* rutile GeO₂(001) slab, 4.4 Å thick: HSE06@PBE calculated band gap 2.07 eV [expt.: bulk GeO2 (rutile, P42/mnm): band gap 4.68 eV]
* indium nitride InN: HSE06+D3(BJ) calculated band gap 0.75 eV [expt.: band gap 0.7 eV (photoluminescence)]
* wurtzite AlP [P63mc], (10-10) surface, 10.1 Å film: MS2 calculated band gap 2.22 eV [expt.: bulk AlP (zincblende, F-43m): band gap 2.45 eV (298 K, indirect)]
* NiO₈Cl₂ [#148], ultrathin sheet, 2L: rev-vdW-DF2 calculated band gap 1.45 eV
* strontium zirconium tin oxide Sr₄ZrSn₃O₁₂ [#83]: DFT (PBEsol) calculated band gap 2.42 eV
* ordered Ga₀.₅Al₀.₅N(010) slab [#26], 5.5 Å thick: DFT (PBE) calculated band gap 2.18 eV
* Cs2SnI6 [Fm-3m], (111) surface, 13.9 Å film: PBE+D3 calculated band gap 0.40 eV
* potassium palladium chloride K₂PdCl₆ [#225]: HSE06@PBE calculated band gap 2.35 eV
* B1 AlN: HSE03 calculated band gap 5.47 eV [expt.: AlN (wurtzite, P63mc): band gap 6.28 eV (300 K)]
* monoclinic InGaO₃(100) slab [#12], 19.1 Å thick: r2SCAN meta-GGA calculated band gap 2.42 eV [expt.: bulk InGaO3 (β-Ga2O3 type, C2/m): band gap 3.3 eV (approximate)]
* ordered K₂Zn₁.₅Cd₀.₅O₃ [#1]: DFT (PBEsol) calculated band gap 1.15 eV
* InAl2As3 [I-4m2]: HSE06@PBE calculated band gap 1.79 eV